Relaxed structures from a DFT study of interstitial W in Sc2O3 (Ia-3)

They can include metastable forms and reference structures, such as a clean host or a free molecule. Learned potentials proposed many of the starting structures, and made any amorphous part.

A periodic cell (O96Sc64W, charge +3, atomic moments summing to 2.7 μB), relaxed in r2SCAN:
161
Lattice="-9.8336 -9.8336 0 -9.8336 0 -9.8336 0 -9.8336 -9.8336" pbc="T T T"
O -11.288 -11.14 -18.619
O -13.702 -13.295 -18.361
O -16.031 -15.663 -18.282
Sc -12.641 -15.008 -17.221
W -12.292 -12.292 -17.209
Sc -11.942 -9.576 -17.197
Sc -15.008 -12.304 -16.858
Sc -9.797 -7.343 -16.841
O -13.445 -10.882 -16.205
O -16.064 -13.849 -16.116
O -10.881 -11.289 -16.056
O -8.553 -8.921 -16.136
O -15.698 -18.271 -16.043
O -13.813 -16.185 -16.031
O -13.295 -13.445 -15.798
O -18.268 -16.046 -15.682
O -11.199 -8.52 -15.651
Sc -12.274 -16.888 -14.716
Sc -14.76 -14.783 -14.726
Sc -17.241 -12.66 -14.713
Sc -9.809 -9.824 -14.718
Sc -7.372 -7.734 -14.749
Sc -12.304 -11.942 -14.493
O -13.363 -18.377 -13.812
O -16.133 -16.036 -13.824
O -11.235 -13.473 -13.78
O -8.445 -11.124 -13.813
O -13.365 -8.553 -13.838
O -10.764 -16.144 -13.462
O -15.663 -13.365 -13.47
O -8.908 -8.452 -13.466
O -10.765 -6.315 -13.455
O -13.459 -15.687 -13.362
O -18.372 -13.819 -13.351
O -8.545 -13.821 -13.356
O -13.85 -11.2 -13.438
O -6.212 -8.89 -13.359
O -11.114 -10.77 -13.316
Sc -14.758 -17.214 -12.641
Sc -9.8 -12.31 -12.612
Sc -16.849 -14.752 -12.289
Sc -11.943 -14.766 -12.263
Sc -12.659 -9.797 -12.26
Sc -7.723 -9.826 -12.287
Sc -2.806 -9.818 -12.321
Sc -11.924 -4.954 -12.324
Sc -4.95 -12.274 -11.97
Sc -9.824 -17.204 -11.943
Sc -14.76 -12.296 -11.919
Sc -9.832 -7.379 -11.934
O -11.123 -18.73 -11.222
O -8.538 -15.695 -11.224
O -13.46 -13.806 -11.232
O -16.045 -10.765 -11.232
O -6.204 -10.764 -11.226
O -11.126 -8.884 -11.229
O -8.547 -5.843 -11.216
O -10.765 -13.363 -11.113
O -18.755 -11.219 -11.114
O -8.894 -11.221 -11.123
O -13.817 -8.436 -11.129
O -3.985 -8.441 -11.122
O -5.859 -6.308 -11.129
O -10.733 -3.551 -11.146
O -11.22 -16.041 -10.773
O -16.145 -13.457 -10.782
O -6.306 -13.46 -10.769
O -13.36 -11.115 -10.773
O -3.514 -11.111 -10.804
O -8.442 -8.539 -10.778
O -11.218 -6.198 -10.746
Sc -12.28 -2.809 -10.091
Sc -17.176 -11.924 -9.87
Sc -2.476 -7.696 -9.867
Sc -7.378 -16.851 -9.835
Sc -14.744 -14.745 -9.835
Sc -9.832 -14.744 -9.828
Sc -12.288 -12.636 -9.826
Sc -7.404 -11.944 -9.849
Sc -14.748 -9.836 -9.831
Sc -9.839 -9.832 -9.827
Sc -4.928 -9.822 -9.845
Sc -12.287 -7.748 -9.844
Sc -7.37 -7.027 -9.843
Sc -9.801 -4.941 -9.843
O -8.436 -13.461 -8.889
O -11.23 -11.116 -8.893
O -16.149 -8.538 -8.901
O -6.31 -8.546 -8.902
O -13.384 -6.23 -8.933
O -3.53 -6.197 -8.902
O -8.4 -3.637 -8.897
O -13.812 -13.355 -8.55
O -15.69 -11.223 -8.552
O -5.887 -11.236 -8.556
O -0.937 -8.399 -8.553
O -8.885 -16.146 -8.54
O -10.778 -8.435 -8.544
O -8.897 -6.307 -8.544
O -8.521 -0.901 -8.467
O -11.118 -13.81 -8.438
O -8.554 -10.766 -8.446
O -13.47 -8.894 -8.443
O -3.64 -8.864 -8.431
O -6.207 -5.856 -8.447
O -11.139 -3.869 -8.379
Sc -9.841 -12.288 -7.718
Sc -14.787 -7.408 -7.743
Sc -4.933 -7.347 -7.723
Sc -9.576 -2.447 -7.725
Sc -7.748 -14.761 -7.38
Sc -16.836 -9.823 -7.37
Sc -11.948 -9.839 -7.371
Sc -7.055 -9.8 -7.393
Sc -7.696 -4.951 -7.357
Sc -2.803 -4.91 -7.379
Sc -9.817 -7.404 -7.027
Sc -4.911 -2.462 -7.031
O -13.467 -10.773 -6.312
O -8.543 -8.895 -6.303
O -11.11 -5.886 -6.319
O -1.281 -5.855 -6.307
O -6.197 -3.985 -6.303
O -8.894 -13.361 -6.198
O -10.773 -11.228 -6.199
O -5.852 -8.445 -6.206
O -3.972 -6.315 -6.206
O -8.864 -3.515 -6.194
O -6.351 -11.115 -5.853
O -3.522 -3.633 -5.857
O -6.315 -1.29 -5.86
O -11.22 -8.553 -5.848
O -8.44 -6.205 -5.847
Sc -9.836 -14.748 -4.919
Sc -12.296 -11.948 -4.923
Sc -9.84 -9.839 -4.915
Sc -4.949 -9.81 -4.907
Sc -7.38 -7.724 -4.907
Sc -2.462 -7.003 -4.906
Sc -9.821 -4.929 -4.904
Sc -4.911 -4.918 -4.922
Sc -7.347 -2.807 -4.9
Sc -4.918 -0.006 -4.922
O -8.439 -11.128 -3.967
O -6.308 -6.213 -3.972
O -1.39 -3.636 -3.977
O -8.89 -8.443 -3.622
O -5.856 -3.53 -3.626
O -3.986 -1.388 -3.637
O -11.123 -10.778 -3.518
O -6.202 -8.908 -3.534
O -3.623 -5.867 -3.521
Sc -9.823 -12.288 -2.831
Sc -4.917 -7.373 -2.816
Sc -7.733 -9.833 -2.461
Sc -7.026 -4.926 -2.463
O -3.636 -3.981 -1.434
O -5.841 -6.3 -1.284
O -8.45 -8.549 -0.926
Sc -9.824 -9.801 -0.024
Sc -4.941 -4.926 -0.032

A periodic cell (O96Sc64W, charge +5, atomic moments summing to 0.9 μB), relaxed in r2SCAN:
161
Lattice="-9.8336 -9.8336 0 -9.8336 0 -9.8336 0 -9.8336 -9.8336" pbc="T T T"
O -11.288 -11.183 -18.682
W -18.526 -18.523 -18.526
O -13.813 -13.365 -18.371
O -16.042 -15.685 -18.328
Sc -12.644 -14.766 -17.193
Sc -11.99 -9.875 -17.168
Sc -14.763 -12.295 -16.868
Sc -10.018 -7.174 -16.634
O -8.546 -8.843 -16.515
O -16.042 -13.839 -16.161
O -13.463 -10.783 -16.149
O -15.686 -18.329 -16.04
O -13.84 -16.163 -16.04
O -10.772 -11.221 -16.041
O -18.33 -16.041 -15.684
O -13.366 -13.472 -15.691
O -11.229 -8.517 -15.71
Sc -12.296 -16.869 -14.76
Sc -17.195 -12.643 -14.765
Sc -14.739 -14.738 -14.737
Sc -12.312 -11.971 -14.74
Sc -9.889 -9.881 -14.709
Sc -7.338 -7.695 -14.734
O -8.461 -11.126 -13.858
O -13.366 -18.373 -13.811
O -16.163 -16.041 -13.838
O -11.236 -13.467 -13.805
O -13.354 -8.554 -13.823
O -8.892 -8.437 -13.572
O -10.784 -16.15 -13.461
O -15.693 -13.365 -13.47
O -13.807 -11.235 -13.466
O -10.778 -6.309 -13.473
O -13.472 -15.694 -13.364
O -18.373 -13.812 -13.364
O -8.555 -13.825 -13.352
O -11.123 -10.765 -13.37
O -6.21 -8.882 -13.367
Sc -14.766 -17.195 -12.642
Sc -9.832 -12.301 -12.648
Sc -16.869 -14.761 -12.294
Sc -11.971 -14.741 -12.31
Sc -12.65 -9.831 -12.298
Sc -7.722 -9.846 -12.305
Sc -2.864 -9.836 -12.334
Sc -11.945 -4.92 -12.287
Sc -9.876 -17.169 -11.988
Sc -14.742 -12.312 -11.969
Sc -9.843 -7.382 -11.966
Sc -4.921 -12.289 -11.943
O -11.183 -18.685 -11.285
O -8.518 -15.711 -11.228
O -13.467 -13.807 -11.234
O -18.685 -11.286 -11.182
O -16.043 -10.772 -11.221
O -6.201 -10.779 -11.232
O -11.142 -8.891 -11.242
O -8.555 -5.861 -11.241
O -10.765 -13.371 -11.12
O -8.892 -11.243 -11.14
O -13.86 -8.46 -11.124
O -4.005 -8.431 -11.125
O -5.868 -6.303 -11.136
O -10.77 -3.478 -11.111
O -11.222 -16.043 -10.771
O -16.15 -13.462 -10.781
O -6.31 -13.474 -10.776
O -13.372 -11.122 -10.764
O -3.479 -11.113 -10.769
O -8.453 -8.559 -10.817
O -11.234 -6.2 -10.779
Sc -7.176 -16.635 -10.015
Sc -9.882 -14.713 -9.885
Sc -17.17 -11.989 -9.875
Sc -14.713 -9.887 -9.88
Sc -2.55 -7.693 -9.891
Sc -9.828 -4.93 -9.85
Sc -12.3 -12.65 -9.829
Sc -7.383 -11.967 -9.841
Sc -4.93 -9.851 -9.827
Sc -9.848 -9.847 -9.846
Sc -12.306 -7.721 -9.844
Sc -7.385 -7.046 -9.848
Sc -4.935 -4.931 -9.846
Sc -12.336 -2.864 -9.834
O -8.438 -13.573 -8.89
O -11.244 -11.141 -8.89
O -6.306 -8.562 -8.898
O -13.368 -6.21 -8.881
O -3.535 -6.204 -8.911
O -8.461 -3.563 -8.876
O -16.511 -8.546 -8.844
O -13.826 -13.354 -8.553
O -5.862 -11.242 -8.554
O -10.818 -8.452 -8.558
O -0.782 -8.52 -8.573
O -8.9 -6.306 -8.561
O -8.847 -16.511 -8.546
O -11.126 -13.86 -8.458
O -15.711 -11.23 -8.517
O -8.56 -10.818 -8.451
O -3.564 -8.877 -8.459
O -6.212 -5.863 -8.452
O -8.574 -0.781 -8.521
O -13.574 -8.892 -8.436
O -11.127 -4.005 -8.429
Sc -9.846 -12.306 -7.72
Sc -4.938 -7.382 -7.725
Sc -14.737 -7.338 -7.693
Sc -9.892 -2.55 -7.691
Sc -11.968 -9.842 -7.381
Sc -7.047 -9.848 -7.383
Sc -7.727 -4.938 -7.381
Sc -2.861 -4.899 -7.393
Sc -7.695 -14.735 -7.336
Sc -16.635 -10.017 -7.176
Sc -9.849 -7.385 -7.044
Sc -4.874 -2.523 -6.996
O -13.475 -10.778 -6.308
O -8.562 -8.899 -6.305
O -11.138 -5.867 -6.302
O -6.216 -3.992 -6.31
O -8.883 -13.368 -6.208
O -10.78 -11.233 -6.199
O -5.863 -8.453 -6.21
O -3.993 -6.312 -6.214
O -1.365 -5.736 -6.242
O -8.913 -3.535 -6.203
O -6.304 -11.137 -5.866
O -11.243 -8.555 -5.86
O -8.454 -6.212 -5.862
O -3.527 -3.631 -5.85
O -6.245 -1.364 -5.737
Sc -12.29 -11.944 -4.92
Sc -9.852 -9.828 -4.929
Sc -4.931 -9.847 -4.933
Sc -7.383 -7.726 -4.936
Sc -2.523 -6.997 -4.872
Sc -9.847 -4.934 -4.929
Sc -4.929 -4.929 -4.928
Sc -0.007 -4.859 -4.863
Sc -7.395 -2.861 -4.898
Sc -4.865 -0.007 -4.858
O -8.431 -11.126 -4.004
O -6.313 -6.215 -3.991
O -1.403 -3.623 -3.969
O -8.878 -8.461 -3.562
O -5.851 -3.526 -3.63
O -3.971 -1.403 -3.622
O -11.113 -10.769 -3.479
O -6.205 -8.912 -3.534
O -3.632 -5.851 -3.525
Sc -9.837 -12.335 -2.863
Sc -4.9 -7.394 -2.859
Sc -7.694 -9.892 -2.549
Sc -6.998 -4.873 -2.522
O -5.738 -6.244 -1.362
O -3.624 -3.97 -1.401
O -8.52 -8.573 -0.779
Sc -0.399 -0.399 -0.396
Sc -4.859 -4.864 -0.005

A periodic cell (O48Sc32W, charge +4, atomic moments summing to 1.9 μB), relaxed in r2SCAN with forces of up to 0.20 eV/Å left:
81
Lattice="0 0 -9.8336 0 9.8336 0 9.8336 0 0" pbc="T T T"
Sc 2.594 7.94 -9.683
Sc 9.496 4.622 -9.543
O 6.269 3.684 -8.952
O 1.266 6.206 -9.018
O 3.479 1.337 -8.921
O 8.406 8.584 -8.944
O 8.862 1.446 -8.596
O 5.779 6.369 -8.596
O 6.163 1.003 -8.472
O 0.929 3.49 -8.516
O 3.582 4.032 -8.507
O 8.442 5.917 -8.453
O 4.018 8.559 -8.501
O 1.27 8.937 -8.483
Sc 4.872 2.506 -7.751
Sc 9.773 7.432 -7.752
Sc 7.666 0.043 -7.43
Sc 2.778 0.085 -7.364
Sc 2.093 4.937 -7.39
Sc 6.938 4.96 -7.401
Sc 9.791 2.452 -7.024
Sc 4.896 7.42 -7.035
O 8.524 4.031 -6.372
O 3.597 5.897 -6.358
O 6.152 8.949 -6.35
O 1.242 0.966 -6.328
O 5.836 3.558 -6.252
O 3.934 1.429 -6.233
O 0.915 6.338 -6.237
O 8.841 8.486 -6.244
O 8.388 1.325 -5.905
O 1.359 3.669 -5.854
O 6.287 6.251 -5.891
O 3.452 8.579 -5.849
Sc 9.757 0.09 -5.002
Sc 2.419 2.109 -4.957
Sc 7.331 2.835 -4.964
Sc 4.929 4.943 -5
Sc 9.79 4.909 -5.006
Sc 2.459 7.045 -4.984
Sc 7.265 7.81 -5.006
Sc 4.872 0.042 -4.95
O 3.568 3.589 -4.109
O 6.279 1.313 -4.019
O 8.425 6.34 -4.016
O 1.233 8.509 -4.008
O 0.889 1.407 -3.663
O 8.861 3.597 -3.672
O 3.948 6.278 -3.677
O 5.791 8.47 -3.661
O 6.182 4.012 -3.57
O 8.47 8.984 -3.581
O 3.573 0.943 -3.547
O 1.246 5.929 -3.381
W 9.678 7.49 -3.025
Sc 4.926 2.437 -2.869
Sc 2.952 4.767 -2.67
Sc 6.958 0.037 -2.479
Sc 2.066 0.054 -2.491
Sc 7.656 4.926 -2.503
Sc 9.773 2.467 -2.17
Sc 4.861 7.43 -2.163
O 8.506 0.969 -1.439
O 3.945 3.55 -1.365
O 6.158 5.919 -1.438
O 8.968 6.311 -1.373
O 0.87 8.331 -1.381
O 3.56 8.954 -1.36
O 5.817 1.426 -1.328
O 1.215 4.108 -1.338
Sc 1.222 6.162 -1.246
O 1.346 1.316 -1
O 8.335 3.633 -1.002
O 3.324 6.264 -1.02
O 6.238 8.586 -0.974
Sc 4.906 0.092 -0.026
Sc 9.759 0.056 -0.03
Sc 7.295 2.112 -0.036
Sc 2.444 2.823 -0.03
Sc 4.888 4.945 -0.032
Sc 7.293 7.097 -0.039

A periodic cell (O48Sc32W, charge +6), relaxed in r2SCAN with forces of up to 0.35 eV/Å left:
81
Lattice="0 0 -9.8336 0 9.8336 0 9.8336 0 0" pbc="T T T"
Sc 7.349 2.118 -9.756
Sc 2.388 2.788 -9.769
Sc 0.012 4.926 -9.821
Sc 7.431 7.099 -9.768
Sc 9.832 9.83 -9.766
Sc 4.919 0.011 -9.739
Sc 4.872 4.98 -9.432
O 3.524 1.297 -8.886
O 1.452 6.18 -8.929
O 8.43 8.561 -8.853
O 6.272 3.674 -8.845
O 3.962 8.406 -8.555
O 8.892 1.416 -8.492
O 0.95 3.546 -8.479
O 5.917 6.377 -8.522
O 1.311 8.877 -8.453
O 6.207 0.945 -8.403
O 8.596 5.877 -8.42
O 3.595 3.943 -8.327
Sc 4.933 2.407 -7.698
Sc 0.016 7.426 -7.738
Sc 7.109 4.932 -7.403
Sc 2.804 9.807 -7.401
Sc 7.74 0.022 -7.344
Sc 2.073 4.945 -7.337
Sc 0.003 2.45 -7.013
Sc 4.93 7.453 -7.018
O 1.305 0.954 -6.303
O 8.55 3.962 -6.334
O 3.62 5.906 -6.324
O 6.216 8.913 -6.307
O 4.002 1.385 -6.218
O 5.922 3.47 -6.159
O 0.961 6.393 -6.246
O 8.921 8.465 -6.176
O 6.337 6.192 -5.878
O 8.462 1.314 -5.805
O 3.539 8.569 -5.841
O 1.412 3.718 -5.584
Sc 4.952 4.916 -5.217
Sc 9.574 5.206 -5.131
Sc 4.947 0.015 -4.977
Sc 2.483 1.984 -5.027
Sc 0.003 0.003 -4.901
Sc 7.464 2.775 -4.922
Sc 2.411 7.103 -4.942
Sc 7.367 7.789 -4.918
O 6.359 1.35 -3.925
O 8.334 6.274 -3.936
O 1.397 8.601 -3.944
O 3.532 3.772 -3.695
O 3.62 0.905 -3.563
O 1.001 1.594 -3.565
O 9.021 3.671 -3.593
O 1.182 5.92 -3.629
O 4.104 6.3 -3.639
O 5.853 8.521 -3.636
O 8.556 8.946 -3.516
Sc 1.48 4.036 -3.353
O 5.954 4.122 -3.345
Sc 4.935 2.176 -2.774
Sc 9.809 7.44 -2.771
Sc 7.08 0 -2.428
Sc 2.06 0.05 -2.419
Sc 7.793 4.942 -2.417
W 4.435 4.974 -2.374
Sc 4.907 7.723 -2.107
Sc 9.682 2.328 -1.954
O 5.987 5.742 -1.492
O 1.248 3.889 -1.395
O 3.588 8.975 -1.352
O 8.484 0.886 -1.276
O 8.819 6.31 -1.274
O 0.918 8.456 -1.267
O 5.839 1.353 -1.24
O 4.111 3.565 -1.206
O 3.618 6.113 -1.111
O 1.336 1.289 -0.868
O 8.388 3.628 -0.91
O 6.308 8.524 -0.936
Sc 2.409 7.729 -0.001

A periodic cell (O48Sc32W, charge +5, atomic moments summing to 0.9 μB), relaxed in r2SCAN with forces of up to 0.34 eV/Å left:
81
Lattice="0 0 -9.8336 0 9.8336 0 9.8336 0 0" pbc="T T T"
Sc 0.04 0.028 -9.786
Sc 4.892 0.068 -9.789
Sc 7.4 2.114 -9.763
Sc 2.452 2.809 -9.811
Sc 0.031 4.896 -9.753
Sc 4.851 4.878 -9.818
Sc 2.492 7.724 -9.761
Sc 7.399 7.047 -9.471
O 3.548 1.287 -8.901
O 6.28 3.627 -8.933
O 1.408 6.212 -8.865
O 8.461 8.57 -8.798
O 5.8 6.277 -8.572
O 4.023 8.463 -8.554
O 8.908 1.391 -8.52
O 0.927 3.533 -8.529
O 3.627 3.982 -8.452
O 6.216 0.944 -8.433
O 8.565 5.865 -8.362
O 1.314 8.898 -8.422
Sc 4.907 2.457 -7.716
Sc 0.074 7.392 -7.684
Sc 2.812 0.003 -7.368
Sc 7.74 0.067 -7.352
Sc 7.006 4.832 -7.382
Sc 2.102 4.894 -7.364
Sc 0.006 2.446 -7.013
Sc 4.843 7.339 -7.045
O 6.186 8.867 -6.366
O 1.287 0.917 -6.283
O 8.527 3.955 -6.302
O 3.602 5.833 -6.312
O 3.987 1.367 -6.203
O 5.838 3.511 -6.211
O 0.891 6.267 -6.177
O 8.949 8.46 -6.16
O 6.289 6.161 -5.932
O 3.507 8.523 -5.866
O 8.467 1.271 -5.8
O 1.367 3.613 -5.829
Sc 7.355 7.682 -5.254
Sc 4.883 0.004 -4.979
Sc 7.35 2.79 -4.967
Sc 2.423 7.008 -4.977
Sc 0.068 0.026 -4.914
Sc 2.461 2.091 -4.921
Sc 0.017 4.826 -4.942
Sc 4.873 4.873 -4.944
O 6.271 1.27 -4.046
O 3.501 3.603 -3.983
O 1.441 8.55 -3.932
O 8.08 6.21 -3.79
O 3.884 6.284 -3.67
O 0.956 1.394 -3.603
O 8.857 3.494 -3.609
O 6.018 8.25 -3.625
O 3.64 0.89 -3.549
O 6.155 3.901 -3.512
O 1.22 5.805 -3.528
O 8.532 8.735 -3.318
Sc 4.841 2.435 -2.818
Sc 0.312 7.39 -2.714
Sc 7.105 0.348 -2.503
Sc 2.762 4.843 -2.473
Sc 2.145 0.056 -2.425
Sc 7.643 4.57 -2.399
W 7.371 7.364 -2.449
Sc 4.597 7.34 -2.187
Sc 0.074 2.47 -2.082
O 6.206 6.003 -1.585
O 8.595 1.002 -1.387
O 3.692 8.928 -1.374
O 5.888 1.405 -1.286
O 3.958 3.507 -1.295
O 1.273 4.011 -1.347
O 8.727 6.485 -1.268
O 1.024 8.448 -1.229
O 6.683 8.527 -1.107
O 3.472 6.181 -0.967
O 1.412 1.296 -0.913
O 8.474 3.633 -0.856

A periodic cell (O48Sc32W, charge +6), relaxed in HSE06:
81
Lattice="0 0 -9.8336 0 9.8336 0 9.8336 0 0" pbc="T T T"
Sc 7.328 6.964 -9.816
O 6.304 3.642 -8.881
O 1.382 6.204 -8.857
O 3.115 1.321 -8.809
O 8.396 8.463 -8.844
W 1.171 1.169 -8.669
O 9.123 1.232 -8.616
O 1.224 9.121 -8.605
O 6.205 0.982 -8.458
O 1.031 3.112 -8.518
O 3.634 4 -8.498
O 5.863 6.317 -8.529
O 3.958 8.469 -8.51
O 8.56 5.789 -8.443
Sc 4.96 2.523 -7.669
Sc 9.764 7.262 -7.67
Sc 6.994 4.939 -7.361
Sc 2.171 4.96 -7.316
Sc 7.685 9.782 -7.325
Sc 3.063 9.665 -7.154
Sc 4.976 7.326 -6.992
Sc 9.665 2.686 -6.776
O 1.322 1.031 -6.726
O 3.635 5.839 -6.306
O 6.223 8.894 -6.3
O 4.001 1.341 -6.205
O 5.84 3.533 -6.205
O 8.473 4.097 -6.21
O 0.959 6.304 -6.197
O 8.906 8.461 -6.188
O 8.47 1.329 -5.882
O 1.341 3.634 -5.839
O 6.311 6.215 -5.846
O 3.63 8.473 -5.742
Sc 2.523 2.171 -4.88
Sc 7.327 2.847 -4.864
Sc 4.941 4.94 -4.899
Sc -0.001 4.977 -4.854
Sc 2.479 6.994 -4.9
Sc 7.372 7.703 -4.899
Sc 4.986 9.832 -4.862
Sc 9.753 9.802 -4.836
O 6.318 1.311 -3.977
O 3.533 3.635 -4
O 1.397 8.56 -4.049
O 8.45 6.222 -3.95
O 0.983 1.381 -3.635
O 8.895 3.539 -3.616
O 3.994 6.311 -3.624
O 5.889 8.449 -3.618
O 3.642 0.958 -3.536
O 6.216 3.993 -3.528
O 1.311 5.863 -3.522
O 8.57 8.915 -3.47
Sc 0.024 7.328 -2.875
Sc 4.939 2.478 -2.846
Sc 2.17 9.764 -2.576
Sc 6.965 0.023 -2.511
Sc 7.704 4.94 -2.468
Sc 2.848 4.975 -2.513
Sc 9.783 2.514 -2.155
Sc 4.941 7.371 -2.136
O 8.465 0.995 -1.444
O 4.098 3.629 -1.367
O 1.33 3.957 -1.37
O 6.222 5.889 -1.39
O 0.996 8.395 -1.375
O 3.652 8.905 -1.378
O 5.79 1.396 -1.28
O 8.915 6.369 -1.27
O 8.462 3.651 -0.934
O 3.539 6.223 -0.945
O 6.37 8.569 -0.924
O 1.235 1.223 -0.718
Sc 9.381 9.381 -0.458
Sc 2.688 3.063 -0.175
Sc 7.263 2.169 -0.076
Sc 9.803 5.002 -0.087
Sc 2.515 7.685 -0.057
Sc 4.978 4.985 -0.007
Sc 5.003 9.753 -0.036

A periodic cell (O48Sc32W, charge +5, net moment 1 μB), relaxed in HSE06:
81
Lattice="0 0 -9.8336 0 9.8336 0 9.8336 0 0" pbc="T T T"
Sc 7.332 6.97 -9.829
O 6.298 3.629 -8.892
O 1.38 6.182 -8.87
O 8.386 8.469 -8.855
O 3.154 1.29 -8.842
W 1.149 1.151 -8.694
O 9.054 1.3 -8.575
O 6.184 0.969 -8.46
O 0.997 3.15 -8.55
O 3.629 3.991 -8.508
O 5.863 6.305 -8.539
O 3.971 8.444 -8.521
O 1.266 9.053 -8.539
O 8.555 5.794 -8.447
Sc 4.932 2.502 -7.687
Sc 9.779 7.278 -7.688
Sc 6.989 4.928 -7.373
Sc 2.153 4.933 -7.336
Sc 7.68 9.79 -7.336
Sc 3.035 9.651 -7.184
Sc 4.967 7.319 -7.003
Sc 9.65 2.662 -6.808
O 1.295 1.005 -6.702
O 3.624 5.827 -6.319
O 6.217 8.886 -6.306
O 3.989 1.331 -6.211
O 5.827 3.519 -6.216
O 8.463 4.084 -6.218
O 0.948 6.296 -6.209
O 8.897 8.453 -6.205
O 8.448 1.32 -5.871
O 1.33 3.628 -5.851
O 6.303 6.204 -5.855
O 3.619 8.463 -5.758
Sc 2.504 2.153 -4.908
Sc 7.319 2.836 -4.872
Sc 4.927 4.926 -4.912
Sc 9.824 4.968 -4.867
Sc 2.467 6.989 -4.911
Sc 7.369 7.702 -4.91
Sc 4.971 9.823 -4.872
Sc 9.762 9.797 -4.87
O 6.306 1.299 -3.978
O 3.52 3.623 -4.013
O 8.441 6.215 -3.957
O 1.392 8.554 -4.045
O 0.97 1.378 -3.656
O 8.888 3.533 -3.622
O 3.985 6.303 -3.635
O 5.881 8.44 -3.623
O 3.631 0.948 -3.543
O 6.205 3.984 -3.536
O 1.3 5.862 -3.533
O 8.559 8.907 -3.504
Sc 4.929 2.466 -2.85
Sc 0.01 7.331 -2.867
Sc 2.152 9.775 -2.563
Sc 6.971 0.009 -2.506
Sc 7.703 4.929 -2.47
Sc 2.837 4.967 -2.52
Sc 9.791 2.503 -2.16
Sc 4.929 7.369 -2.136
O 8.474 0.98 -1.451
O 4.085 3.62 -1.376
O 1.322 3.967 -1.393
O 6.216 5.881 -1.399
O 0.981 8.39 -1.368
O 3.634 8.896 -1.387
O 5.797 1.392 -1.286
O 8.909 6.335 -1.278
O 3.533 6.216 -0.952
O 8.453 3.633 -0.944
O 6.336 8.56 -0.931
O 1.303 1.267 -0.78
Sc 9.444 9.443 -0.389
Sc 2.664 3.034 -0.185
Sc 7.28 2.15 -0.061
Sc 9.8 4.965 -0.073
Sc 4.969 4.972 -0.016
Sc 2.502 7.681 -0.049
Sc 4.966 9.766 -0.041

A periodic cell (O48Sc32W, charge +4, net moment 2 μB), relaxed in HSE06 with forces of up to 0.22 eV/Å left:
81
Lattice="0 0 -9.8336 0 9.8336 0 9.8336 0 0" pbc="T T T"
Sc 7.337 6.975 -9.832
O 6.298 3.62 -8.894
O 1.383 6.186 -8.877
O 8.395 8.483 -8.871
O 3.253 1.263 -8.844
W 1.163 1.219 -8.666
O 9.031 1.339 -8.575
O 6.193 0.959 -8.458
O 0.952 3.281 -8.549
O 3.627 3.986 -8.497
O 5.866 6.292 -8.54
O 4.004 8.413 -8.527
O 1.297 9.01 -8.54
O 8.554 5.81 -8.443
Sc 4.918 2.48 -7.7
Sc 9.804 7.314 -7.703
Sc 6.988 4.923 -7.379
Sc 7.699 9.802 -7.35
Sc 2.135 4.929 -7.347
Sc 3.031 9.632 -7.233
Sc 4.971 7.31 -7.002
Sc 9.646 2.68 -6.827
O 1.31 1.012 -6.677
O 3.621 5.822 -6.318
O 6.224 8.886 -6.309
O 3.989 1.319 -6.21
O 5.823 3.512 -6.217
O 8.457 4.09 -6.21
O 0.945 6.304 -6.21
O 8.899 8.457 -6.211
O 8.45 1.329 -5.871
O 6.304 6.198 -5.852
O 1.325 3.635 -5.843
O 3.618 8.462 -5.776
Sc 2.498 2.139 -4.925
Sc 7.314 2.834 -4.87
Sc 4.919 4.917 -4.916
Sc 9.823 4.971 -4.865
Sc 2.467 6.993 -4.914
Sc 7.369 7.707 -4.914
Sc 4.963 9.82 -4.878
Sc 9.776 9.802 -4.887
O 6.301 1.295 -3.974
O 3.516 3.615 -4.013
O 8.437 6.215 -3.958
O 1.392 8.557 -4.042
O 0.962 1.383 -3.667
O 8.885 3.531 -3.62
O 3.982 6.298 -3.635
O 5.878 8.436 -3.624
O 3.626 0.942 -3.543
O 6.197 3.978 -3.53
O 1.299 5.866 -3.535
O 8.557 8.909 -3.521
Sc 0.004 7.335 -2.867
Sc 4.917 2.459 -2.837
Sc 6.973 0.002 -2.495
Sc 7.705 4.926 -2.464
Sc 2.832 4.956 -2.511
Sc 2.139 9.792 -2.54
Sc 9.797 2.491 -2.15
Sc 4.925 7.368 -2.128
O 8.482 0.961 -1.445
O 4.057 3.599 -1.359
O 1.312 3.972 -1.409
O 6.212 5.873 -1.395
O 0.978 8.373 -1.375
O 3.627 8.898 -1.389
O 5.809 1.39 -1.285
O 8.903 6.324 -1.282
O 3.532 6.212 -0.951
O 8.449 3.627 -0.946
O 6.32 8.553 -0.931
O 1.303 1.246 -0.819
Sc 9.518 9.478 -0.349
Sc 2.61 3.013 -0.147
Sc 9.802 4.947 -0.051
Sc 7.305 2.138 -0.048
Sc 4.958 4.956 -0.016
Sc 2.493 7.696 -0.036
Sc 4.942 9.787 -0.033
